{"compound": "cubic perovskite SrHfO3", "method": "HSE06 hybrid DFT", "theoretical smallest direct gap [eV]": 5.070, "experimental value": "SrHfO3 (Pnma): band gap 6.1 eV (film, spectroscopic ellipsometry)"}
{"compound": "Ga2PAs", "space_group": "Cm", "system": "+3% uniaxial deformation along [100]", "method": "WC", "volume [Å³ per atom]": 22.1}
{"compound": "InAlSe3", "space_group": "C2/m", "system": "+4.5% axial strain along [100] at fixed cross-section", "method": "DFT (PBEsol)", "energy relative to the unstrained cell [meV/atom]": 9.358, "uniaxial stress, positive in tension [GPa]": 2.744}
{"compound": "InGa2Al2P5", "space_group": "Cm", "method": "DFT (PBE)", "electron effective mass [electron masses]": 0.37}